Tb2Te4O11 (C2/c): calculated and measured properties

Volume
- calculated, r²SCAN: 14.62 Å³/atom
- experiment: 14.54 Å³/atom (diffraction)